First-principles data

At the HISS level, ordered Mg0.8Zn0.2In (space group P-1) shows a D(E) averaged from about 0.4 eV below to about 0.4 eV above EF of 0.325 states/eV per atom. At the HSE level, the (010) surface of SrPt2InSb (space group P21/m) (4.5 Å film) shows a calculated band-gap energy of 0.00 eV. According to LDA, a (100)-oriented Ti6RhCu surface (space group I4/mmm) (film 10.6 angstroms in thickness) (remark: doubtful: it includes the strain energy of another functional's geometry) has a specific surface energy of 2.28 J/m². According to PET-OMat-S (machine-learned potential), LiSc2Ni (space group P4/mmm) has a cell volume per atom of 18.9 Å3/atom. According to HSE, a (100)-oriented Rb3AuSn4 surface (space group Pmmn) (film 14.1 angstroms in thickness) has a specific surface energy of 0.23 J/m². According to vdW-DF, V(Cu)^{0} (8-fold site) in Sr5Cu3 (space group Fmmm) (32-site supercell, μ_Cu at the Cu-rich limit) (remark: doubtful: it includes the strain energy of another functional's geometry) has a formation enthalpy of 1.10 eV. According to GGA-PBEsol, Au(Sn)^{0} (next to 4 Au and 8 Pd) in Pd7Au6Sn3 (space group P4/mmm) (supercell size: 32 atoms) has a D(E) averaged from about 0.4 eV below to about 0.4 eV above EF of 0.326 states/eV per atom. At the r²SCAN+D3(BJ) level, a (100)-oriented Ag2HgGeSe4 surface (space group I-42m) (film 14.7 angstroms in thickness) shows a specific surface energy of 0.55 J/m². According to HSE, a (010)-oriented TaV5C6 surface (space group C2/m) (film 13.3 angstroms in thickness) (remark: doubtful: it includes the strain energy of another functional's geometry) has a specific surface energy of 3.13 J/m². According to r²SCAN+D3(BJ), Vac(Br)^{0} in Rb2VCl5Br (space group I4mm) (supercell size: 36 atoms) has a spin polarization near the Fermi level of 99.91 % and a total spin magnetic moment of the cell of 5 μB. According to HSE, NbVB (space group I4/mmm) (remark: doubtful: it includes the strain energy of another functional's geometry) has an E_f of -0.71 eV atom⁻¹. At the r²SCAN level, a (11-20)-oriented KGeO6I surface (space group P312) (film 5.0 angstroms in thickness) shows a specific surface energy of 0.84 J/m². At the rMS-RPBEl level, V(Sb)^{0} (site 1 of 3) in Sr2MgIr3Sb4 (space group P-4m2) (30-atom cell, μi = μi(pure element)) (remark: doubtful: it includes the strain energy of another functional's geometry) shows a formation enthalpy of 2.75 eV. According to DD-RSH-CAM, Ag(Cu) in Rb2NaCuF6 (space group Fm-3m) (1 in every 4 substituted) (remark: doubtful) has a calculated max. energy gap near EF of 7.049 eV. At the LDA level, WTiO4 (space group I41md) shows a D(E) averaged from about 0.4 eV below to about 0.4 eV above EF of 0.521 states/eV per atom. At the r²SCAN+D3(BJ)-ATM level, the (11-20) surface of Rb2AgRhCl6 (space group P-3m1) (10.4 Å film) shows a specific surface energy of 0.25 J/m². According to revTPSS, Y(Sn) in δ-AuSn (with 6.25% yttrium) has a D(E) averaged from about 0.4 eV below to about 0.4 eV above EF of 0.362 states/eV per atom. According to HSE, a neutral W vacancy in V3WAl2C2 (space group P3m1) (32-atom cell, from the pure elements) (remark: doubtful: it includes the strain energy of another functional's geometry) has a formation enthalpy of 1.89 eV. According to LDA, Si(Bi) in Na2InBiI6 (space group R3) (1 in every 4 substituted) (remark: doubtful: it includes the strain energy of another functional's geometry) has an energy of substitution of 1.01 eV. According to PBEsol+DMFT, In(Ge) in SrMn2Ge2 (space group I4/mmm) (1 in every 10 substituted) has a largest lasting magnetic moment of any d shell in the paramagnetic regime of 3.486 μB and a largest unscreened (instantaneous) d-shell local moment of 3.640 μB. At the GGA-PBEsol level, a (110)-oriented HfZrRuRh surface (space group F-43m) (film 9.1 angstroms in thickness) shows a work function of 4.22 eV. At the r²SCAN level, MnPd3Ga2 (space group P4/mmm) shows an a of 3.131 Å, a cell parameter along the c axis of 8.966 Å, a density ρ of 9.705 g cm⁻³, an avg. NN distance rNN of 2.648 Å and a minimum interatomic distance of 2.623 Å. According to LDA, a (100)-oriented TaCoNi surface (space group I4mm) (film 7.8 angstroms in thickness) has a magnetization M of 0.09 μ_B/atom. At the rVV10 level, AsS2 (space group P21) shows an a of 7.211 Å, a b lattice parameter of 10.07 Å, a cell parameter along the c axis of 7.954 Å and a ∠(a, c) of the conventional cell of 106.1 °. Experimentally, AsS2 (P21) has a = 7.916, b = 9.937, c = 7.118 Å (on the paper's own axes).